{"formula": "cubic Cu3Ag2Se4", "sg": "P-43m, cubic", "xc": "SevenNet-l3i5 (machine-learned potential)", "E_f [eV per atom]": 0.01}
{"formula": "tetragonal ZnCd2Pt", "sg": "P4/mmm, tetragonal", "case": "+2% [001] uniaxial strain, lateral dimensions fixed", "xc": "optB88-vdW", "remark": "doubtful", "strain energy [meV atom⁻¹]": 3.704}
{"formula": "CoPd2Ni", "sg": "P4/mmm", "case": "+1.5% biaxial strain in the (110) plane", "xc": "GGA-PBE", "cell length a [Å]": 3.829, "unit cell dimension c [Å]": 3.690, "mass density [g/cm3]": 10.15, "average nearest-neighbor distance [Å]": 2.659, "d_min(Co–first shell) [Å]": 2.659, "maximum distance from Co to its first-shell neighbors [Å]": 2.743}
{"formula": "hexagonal MoVS2Se2", "sg": "P-6m2, hexagonal", "case": "fixed TaMoS2Se2 cell", "xc": "PBE+D3(BJ)", "net magnetic moment μ [μB/atom]": 0.15}
{"formula": "rock-salt LaS", "sg": "Fm-3m", "xc": "r²SCAN", "bulk modulus K [GPa]": 85, "experimental value": "bulk modulus 89 GPa (powder, synchrotron X-ray diffraction in a diamond anvil cell)"}
{"formula": "orthorhombic germanium dioxide", "sg": "C2221, orthorhombic", "case": "under biaxial strain of +1% in the (001) plane", "xc": "GGA-PBE", "effective mass of electrons [m₀]": 0.69}
{"formula": "orthorhombic Ga3NPAs", "sg": "Imm2, orthorhombic", "xc": "GGA-PBEsol", "minimum optical phonon frequency ω_min at the Γ point (imaginary modes negative) [1/cm]": 72.08}
{"formula": "tetragonal Hf2SrBaO6", "sg": "P4/mmm, tetragonal", "case": "under biaxial strain of +1.5% in the (110) plane", "xc": "GGA-PBEsol", "cell length a [Å]": 4.136, "unit cell dimension c [Å]": 8.373, "mass density [g/cm3]": 7.863, "average nearest-neighbor distance [Å]": 2.236, "d_min(Ba–first shell) [Å]": 2.888, "maximum distance from Ba to its first-shell neighbors [Å]": 2.982}
{"formula": "rock salt potassium fluoride", "case": "under biaxial strain of +2.4% in the (111) plane", "xc": "GGA-PBE", "cell volume per atom [A^3/atom]": 20.4, "experimental value": "unstrained KF (Fm-3m): volume 19.11 Å³/atom (diffraction)"}
{"formula": "tetragonal Al4Au4ZrBa", "sg": "P4mm, tetragonal", "case": "at 6 GPa", "xc": "optB88-vdW", "electronic density of states near the Fermi level (within about 0.2 eV) [states/eV per atom]": 0.509}
{"formula": "Sr2AlSbO6", "sg": "Fm-3m", "case": "at 20 GPa", "xc": "GGA-PBE", "remark": "doubtful", "orientationally averaged effective hole mass (harmonic average) [m₀]": 0.906}
{"formula": "antifluorite lithium telluride", "case": "ε_[001] = +0.75%, uniaxial", "xc": "rSCAN", "strain energy [meV atom⁻¹]": 0.151, "uniaxial tensile stress (negative in compression) [GPa]": 0.306}
{"formula": "cubic ruthenium", "sg": "Im-3m, cubic", "xc": "GGA-PBE", "mass density [g/cm3]": 11.81, "average nearest-neighbor distance [Å]": 2.643, "cell length a [Å]": 3.051, "average nearest-neighbor distance at the 8-coordinate Ru site [Å]": 2.643, "experimental value": "Ru (hexagonal, P63/mmc): density 12.3 g/cm³ (298 K)"}
{"formula": "cubic SiSn", "sg": "F-43m, cubic", "case": "ε_[111] = +2%, uniaxial", "xc": "GW (G0W0@PBE)", "calculated band gap [eV]": 0.66}
{"formula": "trigonal MoWN2", "sg": "P3m1, trigonal", "case": "under +3.6% shear between [11-20] and [1-100]", "xc": "PET-MAD-S 1.6 (machine-learned potential)", "strain energy [meV atom⁻¹]": 5.539, "τ [GPa]": 5.077}
{"formula": "rhombohedral TaHf4C5", "sg": "R-3m, rhombohedral", "case": "under biaxial strain of -1% in the (10-10) plane", "xc": "GGA-PBEsol", "electronic density of states near the Fermi level (within about 0.2 eV) [states/eV per atom]": 0.212, "strain energy [meV atom⁻¹]": 4.697, "average in-plane stress (tensile positive) [GPa]": -6.301}
{"formula": "rhombohedral ZrAl2PbO6", "sg": "R32, rhombohedral", "xc": "MACE-MPA-0+D3(BJ) (machine-learned potential)", "cell volume per atom [A^3/atom]": 10.7}
{"formula": "orthorhombic Sn2NiPdCu4", "sg": "Pmm2, orthorhombic", "xc": "GGA-PBEsol", "electronic density of states near the Fermi level (within about 0.2 eV) [states/eV per atom]": 0.393}
{"formula": "monoclinic Bi2Sb2SeTe5", "sg": "Cm, monoclinic", "xc": "PET-MAD-S 1.6+D3(BJ) (machine-learned potential)", "cell volume per atom [A^3/atom]": 33.0}
{"formula": "orthorhombic AlInSc6N8", "sg": "Pmmm, orthorhombic", "case": "+1.5% [100] uniaxial strain, lateral dimensions fixed", "xc": "GGA-PBE", "calculated min. direct gap [eV]": 0.496}
{"formula": "CdGeI6", "case": "sheet, +1.6% biaxial strain in its plane", "xc": "GGA-PBEsol", "valence band maximum below the vacuum level [eV]": 6.15}
{"formula": "PbCdSSe", "sg": "R3m", "case": "+1.5% biaxial strain in the (0001) plane", "xc": "vdW-DF-C09", "orientationally averaged effective hole mass (harmonic average) [m₀]": 0.524, "strain energy [meV atom⁻¹]": 3.501, "average in-plane stress (tensile positive) [GPa]": 1.493}
{"formula": "In2AsSb", "sg": "Pmm2", "xc": "GGA-PBEsol", "mass density [g/cm3]": 7.203, "average nearest-neighbor distance [Å]": 2.879, "cell length a [Å]": 5.506, "lattice constant b [Å]": 5.676, "unit cell dimension c [Å]": 3.145, "mean first-shell distance ⟨R⟩ for the In site [Å]": 3.032}
{"formula": "tetragonal lead titanate", "sg": "P4mm, tetragonal", "case": "ε_[001] = +1.5%, uniaxial", "xc": "GLLB-SC", "orientationally averaged effective hole mass (harmonic average) [m₀]": 0.643}
{"formula": "rhombohedral NbZr3C4", "sg": "R-3m, rhombohedral", "case": "under biaxial strain of +0.5% in the (0001) plane", "xc": "GGA-PBE", "out-of-plane strain normal to (0001) [%]": -0.287}
{"formula": "orthorhombic SnSi3C2Ge2", "sg": "Cmm2, orthorhombic", "case": "at 7.5 GPa", "xc": "r²SCAN", "maximum distance from Si to its first-shell neighbors [Å]": 1.889, "ΔV/V [%]": -5.827}
{"formula": "LaYAl2O6", "sg": "P-3m1", "xc": "optB88-vdW", "orientationally averaged effective hole mass (harmonic average) [m₀]": 1.681}
{"formula": "monoclinic MoWO6", "sg": "P21, monoclinic", "xc": "WC", "orientationally averaged effective hole mass (harmonic average) [m₀]": 1.652}
{"formula": "cubic tricobalt tetrasulfide", "sg": "Fd-3m, cubic", "case": "ε_[001] = -1.5%, uniaxial", "xc": "GGA-PBEsol", "mass density [g/cm3]": 5.317, "average nearest-neighbor distance [Å]": 2.125, "d_min(Co–first shell) [Å]": 2.088, "maximum distance from Co to its first-shell neighbors [Å]": 2.225, "mean transverse strain ε_trans [%]": 0.520, "experimental value": "unstrained Co3S4 (linnaeite, Fd-3m): density 4.8 g/cm³"}
{"formula": "monoclinic CdZn2SnO4", "sg": "Pm, monoclinic", "xc": "SevenNet-0 (machine-learned potential)", "remark": "without LO-TO splitting", "highest optical phonon frequency at Γ [1/cm]": 514}
{"formula": "trigonal MoVN2", "sg": "P-3m1, trigonal", "case": "ε_[0001] = +3%, uniaxial", "xc": "rSCAN", "calculated band gap [eV]": 0.00}
{"formula": "Mn4O3S3", "sg": "R32", "case": "+3% biaxial strain in the (0001) plane", "xc": "GGA-PBE", "cell volume per atom [A^3/atom]": 13.7}